DFT results

Compound & Space group & System & Method & Remark & Result & experiment \\
\hline
calcium zirconium manganese silicide CaZrMn$_{4}$Si$_{4}$ & P4/mmm & - & DFT (r2SCAN) & - & rigidity modulus 83 GPa; elastic modulus 204 GPa & - \\
hafnium molybdenum nitride HfMoN$_{2}$ & P4/mmm & (100) face & DFT (r2SCAN) & perhaps lowered by a distortion & surface energy per unit area 2.01 J m-2 & - \\
delafossite copper(I) gallium oxide & - & - & hybrid DFT (HSE06) & - & calculated E$_{g}$^dir 3.82 eV; calculated E$_{g}$^SOC 2.45 eV & band gap 2.55 eV (powder, optical absorption); CuGaO2 (Pna21): band gap 1.47 eV (powder, diffuse reflectance absorption edge) \\
(101)-oriented intermetallic TiMn$_{2}$Ga$_{5}$ surface & I4/mmm & - & DFT (r2SCAN) & - & surface energy per unit area 1.31 J m-2 & - \\
dicesium cerium hexachloride & Fm$\bar{3}$m & - & DFT (r2SCAN) & - & volume per atom 34.1 A^3/atom & Cs2CeCl6 (P-3m1): volume 32.48 Å³/atom (diffraction) \\
intermetallic WCo$_{7}$ & P$\bar{6}$m2 & - & DFT (r2SCAN) & - & bulk elastic modulus 231 GPa & - \\
Sc$_{4}$GeSe$_{3}$ & I4/mmm & - & r²SCAN+rVV10 & - & bulk elastic modulus 88 GPa & - \\
PbSiF6 & R-3 & (01-12) surface & DFT (r2SCAN) & - & VBM depth below vacuum 8.59 eV & - \\